With GGA-PBEsol, we obtain for MgInAlO4 (R3m, No. 160) a lowest optical phonon at the zone centre (negative if imaginary) of 117.4 cm⁻¹, a mean electronic relative permittivity of 3.642, a mean lattice thermal conductivity at 300 K of 24.12 W/(m K), a lattice thermal conductivity across the c axis at 300 K of 27.64 W/(m K), a lattice thermal conductivity along the c axis at 300 K of 17.09 W/(m K) and a mean lattice thermal conductivity at 300 K with a single isotope of each element of 24.28 W/(m K).
With r2SCAN meta-GGA, we obtain for ZnSnPAs (R3m, No. 160) a lowest optical phonon at the zone centre (negative if imaginary) of 58.08 cm⁻¹, a mean lattice thermal conductivity at 300 K of 20.54 W/(m K), a lattice thermal conductivity across the c axis at 300 K of 25.83 W/(m K), a lattice thermal conductivity along the c axis at 300 K of 9.954 W/(m K) and a mean lattice thermal conductivity at 300 K with a single isotope of each element of 21.81 W/(m K). Measurements on ZnSnPAs (alloy, I-42d) find a thermal conductivity of 2.3 W/(m K) (300 K, flash thermal diffusivity).
With r2SCAN meta-GGA, we obtain for CsLi2AsBr6 (R-3, No. 148) a lowest optical phonon at the zone centre (negative if imaginary) of 32.24 cm⁻¹, a mean electronic relative permittivity of 3.257, a long-wavelength refractive index (mean over directions) of 1.805 and a birefringence (extraordinary less ordinary index) of -0.216.
Calculations on Ti4ZrN4 (I4/m, No. 87) with GGA-PBEsol yield a lowest optical phonon at the zone centre (negative if imaginary) of 189.9 cm⁻¹.
Calculations on Cd3WN4 (I-42m, No. 121) with r2SCAN meta-GGA yield a lowest optical phonon at the zone centre (negative if imaginary) of 89.64 cm⁻¹.
With PET-OMat-S (machine-learned potential), we obtain for NiPt2Au9 (C2/m, No. 12) (+1.5% biaxial strain parallel to (001)) a lowest optical phonon at the zone centre (negative if imaginary) of 41.77 cm⁻¹.
Calculations on Ti3NbNi2 (P4/mmm) with PET-OMat-S (machine-learned potential) yield a lowest optical phonon at the zone centre (negative if imaginary) of 89.76 cm⁻¹.
With MACE-MPA-0 (machine-learned potential), we obtain for Zn5S2Se2Te (R3m) a lowest optical phonon at the zone centre (negative if imaginary) of 32.16 cm⁻¹.